At the GGA-PBEsol level, TiNb₂N₃ (P6̄m2, No. 187) (lattice fixed to that of TiW₂N₃) shows a ρ_ph(300 K) in the ab plane of 20.00 uOhm cm, a c-axis ρ_e-ph at 300 K of 94.62 uOhm cm, an electron-phonon coupling constant λ of 0.239 and an electronic MFP λ_e (T = 300 K) of 9.044 nm.
According to r²SCAN, ScGaAl2N4 (P4mm) (remark: doubtful) has a CBM effective mass of 0.28 m_0.
According to GGA-PBEsol, β-brass (CuZn) (Pm3̄m, No. 221) has a bulk resistivity at room temperature of 4 uOhm cm. As measured, it has a resistivity of 5 μΩ cm.
At the GGA-PBE level, MoCo2Al (P4/mmm) shows a DOS near E_F (about ±0.2 eV) of 0.468 states/eV per atom and a ⟨v_F⟩ of 3.888 10⁵ m/s.
At the PET-OMat-S (machine-learned potential) level, GaAlSb₂ (P4̄m2, No. 115) shows an elastic stiffness c44 of 37.54 GPa, a Poisson's ratio (Voigt–Reuss–Hill average) of 0.245, a Vickers hardness H_V from an empirical formula of 4.462 GPa, a longitudinal acoustic velocity (polycrystalline average) of 4.321 km s⁻¹, a polycrystalline shear wave velocity of 2.511 km s⁻¹ and a θ_D from elastic constants of 266.6 K. When Al0.5Ga0.5Sb (alloy, F-43m) is measured, the Knoop hardness is 335 kgf/mm² (polycrystal).
According to MACE-MPA-0 (machine-learned potential), MgZnSe₂ (R3̄m, No. 166) (uniaxial [0001] strain of -3.6%) has an average volume per atom of 20 Å3/atom.
At the GGA-PBEsol level, B1 lutetium(III) nitride shows a DOS near E_F (about ±0.4 eV) of 0.049 states/eV per atom, a shear modulus (VRH average) of 152.9 GPa, a polycrystalline Young's modulus (Hill) of 359.7 GPa, an elastic stiffness c11 of 401.1 GPa, an elastic stiffness c12 of 77.01 GPa and an elastic stiffness c44 of 147.1 GPa.
According to GGA-PBE, Al (aluminium) (uniaxial [001] strain of -1%) has a DOS near E_F (about ±0.2 eV) of 0.408 states/eV per atom, a ⟨v_F⟩ of 14.32 10⁵ m/s, a direction-averaged Drude plasma frequency of 12.41 eV, an in-plane Drude plasma frequency of 12.46 eV, a c-axis unscreened plasma energy of 12.32 eV and a bulk resistivity × MFP, directional mean of 5.079 10⁻¹⁶ Ω m². Experiment gives unstrained Al (Fm-3m) a plasma energy of 15.2 eV (from fit of measured dielectric function to free-electron model, optical), a plasma energy of 15.3 eV (Drude fit to optical data), a plasma energy of 14.98 eV and a product of resistivity and mean free path of 7.6 10⁻¹⁶ Ω m² (single crystal, by Fuchs' model, residual resistivity against thickness).